Calculated properties

r2SCAN+SOC run on Pd₂In (C2/m) finished: calculated band-gap energy = 0.00 eV
HSE run on KAlSe₂ (I4̄2d), at 4 GPa finished: mean atomic volume = 25.5 A^3/atom
optB88-vdW run on V₃Cr₂ (I4/mmm) finished: mean density of states in a window of roughly ±0.2 eV centred on EF = 1.158 states/eV per atom
GW (G₀W₀@HSE06) run on ordered GeSe₀.₂₅Te₀.₇₅ (Pm), +1.6% axial strain along [100] at fixed cross-section finished: calculated band-gap energy = 0.32 eV
HSE run on Cu2BiSbS2F4 (Amm2) finished: calculated minimum vertical band gap = 3.156 eV, median optical transition energy E_med = 6.743 eV
r²SCAN run on NaV₂S₂O (P4/mmm) finished: E_form = -1.67 eV atom⁻¹
GGA-PBEsol run on CuAu3Ag2In4Sn2 (Pmm2) finished: E_form = -0.10 eV atom⁻¹
r²SCAN run on TiMo₂Si₃C₆ (P3m1) finished: mean density of states in a window of roughly ±0.4 eV centred on EF = 0.308 states/eV per atom
GGA-PBEsol run on ordered In₀.₅Ga₀.₅P (P3m1), +1.5% biaxial strain in (0001), no Poisson relaxation finished: electron effective mass m* = 0.07 m_0; vs lab value: In0.5Ga0.5P (alloy, F-43m): electron mass = 0.092 m_e (film, optically detected cyclotron resonance)
r²SCAN run on V2MoO6 (P-31m), +2.4% biaxial strain in the (0001) plane finished: mean atomic volume = 10.3 A^3/atom
GGA-PBEsol run on WMnGaC (P6̄m2) finished: density ρ = 11.13 g/cm^3, average nearest-neighbor distance ⟨dNN⟩ = 2.169 Å, a = 2.969 Å, c-axis length = 12.53 Å, average distance from the W site to its 3 nearest neighbors = 2.121 Å
MS-B86bl run on GeIrF₆ (P3) (remark: doubtful: it includes the strain energy of another functional's geometry) finished: ΔE relative to the R3̄ configuration = -81.14 meV per atom
HSE06+D3 run on carbon disulfide (CS₂) (P4₂/mnm), at 0.5 GPa finished: volumetric change = -10.96 %
GGA-PBEsol run on Ge6SnSSe6 (R3m) finished: elastic tensor component C44 = 37.15 GPa, Poisson's ratio νH in the Hill approximation = 0.244, vL (polycrystal) = 3.946 km/s, transverse sound velocity vt of the polycrystalline aggregate = 2.295 km/s, Debye temperature from elastic wave velocities = 270.2 K
r²SCAN run on TiMo₅Ge₂ (P4̄m2), at 8 GPa finished: mean atomic volume = 14.6 A^3/atom
PBEsol+DMFT run on Ni₅GeS₂ (I4/mmm) finished: max. long-lived d moment (PM state) = 0.100 μ_B, maximum equal-time d-shell moment = 1.036 μ_B, quasiparticle mass enhancement = 1.375
PET-OMat-S (machine-learned potential) run on InPd₄BiSb₂ (P1) finished: mean atomic volume = 21.5 A^3/atom
PBEsol+DMFT run on RhNiPd4 (Amm2) finished: calculated band-gap energy = 0.00 eV
r²SCAN run on Co₂Ag₂Cu₃ (R3m), at 6 GPa finished: calculated band-gap energy = 0.00 eV
SevenNet-l3i5 (machine-learned potential) run on W₃Au (Pm3̄n), +1.6% axial strain along [111] at fixed cross-section finished: energy relative to the unstrained structure = 3.651 meV per atom, applied uniaxial stress (σ > 0 for tension) = 4.359 GPa
r²SCAN run on IrRh₂Pt₁₂ (I4/m) finished: mean density of states in a window of roughly ±0.4 eV centred on EF = 1.485 states/eV per atom
r²SCAN run on wolframite-type nickel tungstate (remark: not the ground state) finished: a = 4.583 Å, b lattice parameter = 5.661 Å, c-axis length = 4.903 Å, density ρ = 8.003 g/cm^3, average nearest-neighbor distance ⟨dNN⟩ = 1.874 Å, cell angle beta (conventional cell) = 90.16 deg; vs lab value: a = 4.599, c = 4.907 Å (monoclinic wolframite, diffraction, on the paper's own axes)
HSE run on ScTiPbN (P63mc) finished: mean density of states in a window of roughly ±0.4 eV centred on EF = 0.415 states/eV per atom
HSE run on NbNi3 (Pmmn) finished: calculated band-gap energy = 0.00 eV